PBEsol run on chalcopyrite CuInS2 (space group I-42d, tetragonal) finished: bulk modulus B_0 = 76 GPa [measured: bulk modulus = 75 GPa]
PBEsol run on In4AlAs5 (space group I-4m2, tetragonal) finished: bulk modulus B_0 = 58 GPa
SevenNet-l3i5 (machine-learned potential) run on Pt2Cu3Al3 (space group P-62m) finished: bulk modulus B_0 = 112 GPa
PBEsol run on Ba2ScTiO6 (space group Fm-3m) finished: bulk modulus B_0 = 151 GPa